- monoclinic Ag2CO3, uniaxial strain ε = -1.6% along [010]: r²SCAN volume 12 Å³ per atom [measured: unstrained Ag2CO3 (P21/m): volume = 12.57 Å³/atom (diffraction)]
- PbBi2SnO6 [P4/mmm, tetragonal]: SevenNet-0 (machine-learned potential) (remark: without LO-TO splitting) top optical phonon 505 cm⁻¹
- ZrO2 [P4_2/nmc, tetragonal]: r²SCAN energy relative to the fluorite structure -28.70 meV/atom
- PbO, 2D sheet, uniaxial strain of +2% parallel to the shortest primitive vector: SevenNet-0+D3(BJ) (machine-learned potential) lowest optical phonon at the zone centre (negative if imaginary) -65.78 cm⁻¹
- ordered W0.5Mo0.5S2, 2D sheet, uniaxial strain of +1.6% parallel to the shortest primitive vector: Stillinger-Weber (force field) (remark: without LO-TO splitting) top optical phonon 499 cm⁻¹
- Ti4VN5 [Immm, orthorhombic]: SevenNet-0 (machine-learned potential) energy of formation -1.6 eV per atom
- Ag2TaNbO6 [R3, rhombohedral]: PBE elastic constant C13 100.6 GPa, elastic constant C33 209.5 GPa, elastic constant C44 26.47 GPa, Poisson's ratio (Hill average) 0.381, longitudinal speed of sound in a polycrystal 4.882 km/s, transverse speed of sound in a polycrystal 2.139 km/s
- ordered Ga0.75Al0.25As [Amm2, orthorhombic], pressure: 8 GPa: r²SCAN lowest optical phonon at the zone centre (negative if imaginary) 54.00 cm⁻¹
- NiTa2O6 [P-1], +2% biaxial strain in the (001) plane: PBEsol (remark: doubtful: the result may have an error that comes from the set-up or the analysis) mean electron mass 5.49 electron masses
- ordered TiSi0.5Ge0.5 [Pmmm, orthorhombic]: PBEsol (remark: without LO-TO splitting) top optical phonon 368 cm⁻¹
- ordered Mg0.25Zn0.75Te [I-42m, tetragonal], uniaxial strain ε = -0.8% along [110]: PET-MAD-S 1.6 (machine-learned potential) volume 30 Å³ per atom
- Mg2Zn2SeTe3 [Pmm2, orthorhombic], under +1.8% shear between [001] and [010]: PET-MAD-S 1.6 (machine-learned potential) lowest optical phonon at the zone centre (negative if imaginary) 49.23 cm⁻¹
- Ag [Fm-3m]: PBE elastic constant C44 41.56 GPa [measured: C44 = 44 GPa (fcc, single crystal)]
- CuAlSiSe4 [Aem2]: LDA density of states within about 0.4 eV of the Fermi level 0.202 states/eV per atom
- YLuZr2O7 [Imma]: MACE-MPA-0 (machine-learned potential) energy of formation -3.6 eV per atom
- LaZn2Si2 [Imm2, orthorhombic]: PBEsol volume 18 Å³ per atom
- TaAl [R-3m, rhombohedral]: LDA energy of formation -0.1 eV per atom [measured: TaAl (phase not stated): formation enthalpy = -19.2 kcal/mol (298 K)]
- PtCo7Ge7Si [Cm, monoclinic], -3% (010) biaxial strain: PET-OMat-S (machine-learned potential) volume 13 Å³ per atom
- NaYBi6 [P4/mmm], +1.5% uniaxial strain along [001]: PBEsol volume 29 Å³ per atom
- CaZnGe2O6 [P4/mmm, tetragonal]: PBE calculated band gap 0.3 eV
- EuAsP9 [Cmc2_1, orthorhombic]: PBE+U lattice constant a 6.464 Å, lattice constant b 12.69 Å, lattice constant c 12.01 Å
- ordered GaSb0.75As0.25 [Cm, monoclinic], +1% (001) biaxial strain: BLYP+D3 energy relative to the unstrained cell 1.595 meV/atom, mean in-plane stress, positive in tension 0.861 GPa
- AlGaO3 [Cm, monoclinic]: MACE-MPA-0+D3(BJ) (machine-learned potential) (remark: without LO-TO splitting) top optical phonon 768 cm⁻¹
- YRu2Si2 [I4/mmm]: PBEsol density of states within about 0.2 eV of the Fermi level 0.508 states/eV per atom
- HfSiC2 [P63mc]: PBE volume 13 Å³ per atom
- ordered MnSe0.5Te0.5 [P2/m, monoclinic]: PET-OMat-S (machine-learned potential) energy of formation -0.2 eV per atom
- TaMoO4 [P-42_1m, tetragonal]: PET-OMat-S (machine-learned potential) (remark: doubtful: it relaxed to a cell whose proportions differ from the given one's by over 8%) bulk modulus 204 GPa
- ordered Mg0.25Cd0.75Se [Amm2, orthorhombic], uniaxial strain ε = +3% along [100]: PBE volume 29 Å³ per atom
- Hf3TaTi2N6 [C2/m, monoclinic]: PET-OMAD-S (machine-learned potential) volume 11 Å³ per atom
- CsKSe [F-43m, cubic]: PBEsol lattice constant a 8.020 Å, density 3.232 g/cm³, mean distance to the nearest neighbour 3.473 Å
- ordered Mg0.5Zn0.5O [P3m1, trigonal], +1.6% (0001) biaxial strain: PBE hole mass (harmonic mean over directions) 0.925 m_e, energy relative to the unstrained cell 3.716 meV/atom, mean in-plane stress, positive in tension 2.994 GPa
- YSc2AlN4 [I-4m2]: revPBE mean electron mass 0.23 electron masses